First-principles data

With r²SCAN, we obtain for ScTaO4 (P-4m2) (remark: doubtful: it includes the strain energy of another functional's geometry) an E_f of -3.36 eV atom⁻¹.
Calculations on Ni3HgC (nickel mercury carbide) (Pm-3m) with GGA-PBE yield an E_f of 0.09 eV atom⁻¹.
With PET-MAD-S 1.6 (machine-learned potential), we obtain for Cu2In2SSe3 (C2) an E_f of -0.58 eV atom⁻¹.
Calculations on LaLuAl2O6 (R32) with GGA-PBEsol (remark: doubtful: it includes the strain energy of another functional's geometry) yield an E_f of -3.32 eV atom⁻¹.
Calculations on YScTi2O6 (yttrium scandium titanium oxide) (P-3m1) with GGA-PBEsol yield an E_f of -3.37 eV atom⁻¹.
With GGA-PBEsol, we obtain for Co2NiPtGe2Si2 (I4mm) an E_f of -0.36 eV atom⁻¹.
With GGA-PBE, we obtain for MnFe5Sn2Ge2 (Cm) an E_f of -0.03 eV atom⁻¹.
Calculations on 3R-MoSSe (R3m) with LDA yield an E_f of -0.91 eV atom⁻¹.
Calculations on Hg2PI (R3m) with r²SCAN (remark: doubtful: it includes the strain energy of another functional's geometry) yield an E_f of -0.11 eV atom⁻¹.
With PET-MAD-S 1.6 (machine-learned potential), we obtain for beta-Mg3As2 (P-3m1) an E_f of -0.76 eV atom⁻¹. When Mg3As2 (cubic, Ia-3) is measured, the formation enthalpy is -421 kJ/mol, or -0.873 eV/atom.
With GGA-PBE, we obtain for Ti3SiO8 (Cmmm) an E_f of -2.89 eV atom⁻¹.
With SCAN, we obtain for In3GaNSb3 (Pmm2) (remark: doubtful: it includes the strain energy of another functional's geometry) an E_f of 0.13 eV atom⁻¹.
With MACE-MPA-0 (machine-learned potential), we obtain for YTiO3 (Pm-3m) an E_f of -3.13 eV atom⁻¹.
Calculations on Fe7Co4Pt3 intermetallic (P4/mmm) with RPBE (remark: doubtful: it includes the strain energy of another functional's geometry) yield an E_f of -0.14 eV atom⁻¹.
With optB88-vdW, we obtain for Janus SnSSe (P3m1) an E_f of -0.37 eV atom⁻¹.
Calculations on β-tridymite SiO2 (P6_3/mmc) with PBE+D3(BJ) (remark: doubtful: it includes the strain energy of another functional's geometry) yield an E_f of -2.83 eV atom⁻¹. Experiment gives SiO2 (P3121) a formation enthalpy of -910.9 kJ/mol, or -3.147 eV/atom (298 K, Kubaschewski thermochemical tables).
Calculations on K2OsCl5Br (I4mm) with RPBE yield an E_f of -1.25 eV atom⁻¹.
Calculations on Pt5Ni3Ge2Si6 (Pm) with PET-OMat-S (machine-learned potential) yield an E_f of -0.52 eV atom⁻¹.
Calculations on Zn2SSe (F-43m) with GGA-PBEsol yield an E_f of -0.73 eV atom⁻¹.
Calculations on HfSiGeO6 (P2) with TPSS (remark: doubtful: it includes the strain energy of another functional's geometry) yield an E_f of -2.55 eV atom⁻¹.
Calculations on GeSiO4 (Ima2) with GGA-PBE yield an E_f of -2.16 eV atom⁻¹.
With PET-OMat-S (machine-learned potential), we obtain for h-ZrRuP (P-62m) an E_f of -1.12 eV atom⁻¹.
Calculations on K4Na2Mn2O7 (potassium sodium manganese oxide) (P2_1/c) with PBE+U yield an E_f of -1.74 eV atom⁻¹.
With BLYP, we obtain for Zr4S7Se (R3m) an E_f of -1.75 eV atom⁻¹.